According to r2SCAN+D3, alpha-HfSrSe3 has a calculated band gap of 0.53 eV.

At the r²SCAN level, Rb2CN2 (space group C2/m, No. 12) shows a calculated band gap of 3.46 eV.

At the r²SCAN level, orthorhombic ScLaO3 (space group Pnma, No. 62) shows a calculated band gap of 4.50 eV. In the lab, it shows a band gap of 6.0 eV (onset of optical conductivity).

At the DD-r2SCANH level, β-Ca2SiO4 (space group P21/c, No. 14) shows a calculated band gap of 8.41 eV.

According to r²SCAN, MgTi3C2 (space group P63/mmc) has a calculated band gap of 0.00 eV.

According to HSE06, AgCs3Si5 (space group Imm2, No. 44) has a calculated band gap of 1.20 eV.

At the r2SCAN+rVV10 level, Sr2O3H3F (space group P21, No. 4) shows a calculated band gap of 5.27 eV.

At the GGA-PBE level, AuSc4Te2 (space group I4/mcm, No. 140) shows a calculated band gap of 0.00 eV.

At the GW (G₀W₀@r2SCAN) level, HgF2 (space group Pnma) (start: r²SCAN) shows a calculated band gap of 3.20 eV.

At the HSE06 level, Y4N2SeS2 (space group C2/m) shows a calculated band gap of 2.27 eV.

According to r²SCAN, Na2CaO2 (space group C2/c) has a calculated band gap of 2.75 eV.

According to HSEsol, LuCsSiS4 (space group P212121, No. 19) has a calculated band gap of 3.95 eV.

According to r2SCAN+U, TiO2 (space group P-31m, No. 162) (nonmagnetic calculation) has a calculated band gap of 2.44 eV. In the lab, TiO2 (anatase, I41/amd) shows a band gap of 3.2 eV (bulk).

At the r²SCAN level, Ca7Ni4Sn13 (space group P4/m) shows a calculated band gap of 0.00 eV.

According to DD-r2SCANH with spin-orbit coupling, Bi2LiSbO6 (space group C2/c, No. 15) has a calculated band gap of 4.84 eV.

At the r²SCAN level, Tc2NCl5 (space group Cmcm, No. 63) shows a calculated band gap of 0.00 eV.